{"compound": "PtAs2", "space_group": "P-3m1", "system": "(10-11) surface, 7.8 Å film", "method": "PBE", "avg. NN distance rNN [Å]": 2.520, "film thickness t from the outermost nuclear positions [Å]": 5.889, "minimum nearest-neighbour distance [Å]": 2.502}
{"compound": "CrPS4", "space_group": "C2/m", "system": "freestanding sheet, layer number N = 1", "method": "HSE03", "net magnetic moment μ [μ_B/atom]": 0.5}
{"compound": "β-Sn3N4", "space_group": "P63/m", "system": "C substituting for N (site 1 of 2), 6.25% C", "method": "PBE", "a [Å]": 9.003, "lattice parameter c [Å]": 3.464, "average bond length at the dopant site (3 nearest neighbors) [Å]": 2.125, "per-atom volume change ΔV/V0 [%]": 1.185}
{"compound": "cubic BaZrO3", "space_group": "Pm-3m", "system": "potassium atom occupying a barium lattice site (KBa), 1-in-7 replacement", "method": "PBEsol", "computed largest eigenvalue gap in the neighborhood of the Fermi level [eV]": 3.251, "computed energy of the lowest unoccupied state relative to the highest occupied state [eV]": 0.000, "experiment": "undoped BaZrO3 (cubic perovskite, Pm-3m): band gap = 4.74 eV (UV-visible transmittance)"}
{"compound": "SiGe", "space_group": "Pnma", "system": "(100) surface, 16.3 Å film, hydrogen-capped", "method": "HSE06", "computed minimum vertical band gap [eV]": 1.151}
{"compound": "zinc-blende TaC", "method": "PET-OMat-S (machine-learned potential)", "average volume per atom [Å^3/atom]": 14, "experiment": "TaC (Fm-3m): volume = 11.04 Å³/atom (diffraction)"}
{"compound": "Co2CrSi Heusler alloy", "method": "PBE", "a [Å]": 5.634}
{"compound": "Ir2AlSi2", "space_group": "P-3m1", "system": "copper atom occupying an iridium lattice site (CuIr), with 25% copper", "method": "r2SCAN", "DOS within ~0.4 eV of EF [states/eV per atom]": 0.261}
{"compound": "PtPdGe2 (1 0 0) surface", "space_group": "Pmn2_1", "system": "9.1 Å thick layer", "method": "PW91", "workfunction [eV]": 4.8}
{"compound": "MoCr2Ge6 (0 0 1) surface", "space_group": "C222", "system": "6.7 Å thick layer", "method": "PBE", "remark": "doubtful", "avg. NN distance rNN [Å]": 2.546, "film thickness t from the outermost nuclear positions [Å]": 4.757, "minimum nearest-neighbour distance [Å]": 2.423}
{"compound": "AlB2-type TaB2", "space_group": "P6/mmm", "system": "under +0.75% of biaxial strain in the (0001) plane", "method": "WC", "DOS within ~0.4 eV of EF [states/eV per atom]": 0.322}
{"compound": "RbLuS2", "space_group": "R-3m", "system": "neutral native sulfur interstitial (S(i)), 28-atom cell, chemical potentials of the pure elements", "method": "PBE", "formation enthalpy [eV]": 1.5}